Simulation summary

- Ga<sub>4</sub>Al<sub>2</sub>PSb<sub>5</sub> (P3m1): SevenNet-0 (machine-learned potential) arithmetic mean of the Voigt and Reuss shear moduli 18.18 GPa, VRH-averaged elastic modulus E 48.36 GPa, c<sub>11</sub> 71.65 GPa, c<sub>12</sub> 36.12 GPa, c<sub>13</sub> 32.77 GPa, c<sub>33</sub> 80.73 GPa
- Ag<sub>7</sub>Cu (C2/m): LDA (remark: doubtful: it includes the strain energy of another functional's geometry) relative energy E<sub>rel</sub> (reference: P4/mmm structure) 15.20 meV atom⁻¹
- HfZrTaS<sub>6</sub>, 2D form, +2.4% biaxial strain in its plane: r2SCAN+rVV10 (remark: doubtful) WF 5.2 eV
- In<sub>4</sub>BNP<sub>4</sub> (R3m), -2.4% uniaxial strain along [0001]: PET-OMat-S+D3(BJ) (machine-learned potential) volume 20 Å³/atom
- CoPtIr<sub>2</sub>Si<sub>5</sub> (P3m1): LDA near-Fermi-level density of states (DOS, window half-width ≈ 0.2 eV) 0.449 states/eV per atom
- MnNi<sub>5</sub> (P-62m), -2.25% biaxial strain in the (0001) plane: r2SCAN (remark: doubtful) volume 11 Å³/atom
- HfZrS<sub>2</sub>Se<sub>2</sub> (C2/m): r2SCAN+rVV10 (remark: doubtful: it includes the strain energy of another functional's geometry) formation energy -1.7 eV per atom
- In5MnPt6 (Immm): PBEsol near-Fermi-level density of states (DOS, window half-width ≈ 0.4 eV) 0.411 states/eV per atom, spin polarization near E<sub>F</sub> -5.07 %, maximum atom-resolved spin moment 3.840 μB
- C15 NbCo<sub>2</sub> (Fd-3m), +3% uniaxial strain along [001]: r2SCAN near-Fermi-level density of states (DOS, window half-width ≈ 0.2 eV) 1.505 states/eV per atom, E<sub>strained</sub> − E<sub>unstrained</sub> 9.200 meV atom⁻¹, axial stress under uniaxial loading (tensile positive) 7.852 GPa
- O8SSeTe2 (Cm, monoclinic), -0.5% uniaxial strain along [010]: PET-OMat-S (machine-learned potential) E<sub>strained</sub> − E<sub>unstrained</sub> 0.256 meV atom⁻¹, axial stress under uniaxial loading (tensile positive) -0.996 GPa
- MoPd (Pmma), +4.5% biaxial strain in the (100) plane, other dimensions held: EAM (force field) E<sub>strained</sub> − E<sub>unstrained</sub> 59.31 meV atom⁻¹, mean in-plane stress σ<sub>∥</sub> (positive = tensile) 12.30 GPa
- high-temperature La<sub>2</sub>WO<sub>6</sub>, -2.25% biaxial strain in the (001) plane: r2SCAN theoretical E<sub>g</sub>^dir 3.321 eV
- CsRbCu<sub>2</sub>F<sub>6</sub> (I422), at 4 GPa: LDA (remark: doubtful) volume 13 Å³/atom
- C<sub>4</sub>H<sub>8</sub>I<sub>4</sub>Sn (P-42<sub>1</sub>c), +1.5% biaxial strain in the (110) plane: optPBE-vdW E<sub>strained</sub> − E<sub>unstrained</sub> 0.273 meV atom⁻¹, mean in-plane stress σ<sub>∥</sub> (positive = tensile) 0.242 GPa
- wurtzite ZnO (P6<sub>3</sub>mc), +0.75% shear strain between [11-20] and [1-100]: r2SCAN theoretical energy band gap 1.2 eV [experiment: unstrained ZnO (P63mc): band gap 3.44 eV]
- TiS (P-6m2), at 16 GPa: PBEsol near-Fermi-level density of states (DOS, window half-width ≈ 0.2 eV) 0.152 states/eV per atom, mean Fermi speed 2.396 10⁵ m/s
- ZnH<sub>12</sub>TeO<sub>9</sub> (R3): HSE06 theoretical energy band gap 5.9 eV
- Sc<sub>5</sub>CoGa<sub>4</sub> (P4/mmm), -1% biaxial strain in the (001) plane: PBEsol (remark: doubtful) E<sub>strained</sub> − E<sub>unstrained</sub> 0.818 meV atom⁻¹
- Fe<sub>3</sub>CoPt<sub>2</sub> (P2/m), -1.2% biaxial strain in the (010) plane: PET-OMat-S (machine-learned potential) volume 13 Å³/atom
- La<sub>4</sub>RhLi<sub>2</sub>In (R-3m): r2SCAN volume 27 Å³/atom
- Sr<sub>3</sub>Al<sub>3</sub>Ge<sub>2</sub>TaO<sub>14</sub> (P321): LDA (remark: doubtful) harmonic average of the effective mass of holes over crystal directions 2.888 m₀
- C<sub>6</sub>H<sub>12</sub>N<sub>3</sub>OP (R3m): rVV10 volume 8 Å³/atom [experiment: volume 7.89 Å³/atom (diffraction)]
- CaF2-type FeSi<sub>2</sub>: TM volume 13 Å³/atom [experiment: FeSi2 (P4/mmm): volume 12.88 Å³/atom (diffraction)]
- PtCuGaAl (F-43m): r2SCAN near-Fermi-level density of states (DOS, window half-width ≈ 0.2 eV) 0.210 states/eV per atom, mean Fermi speed 12.04 10⁵ m/s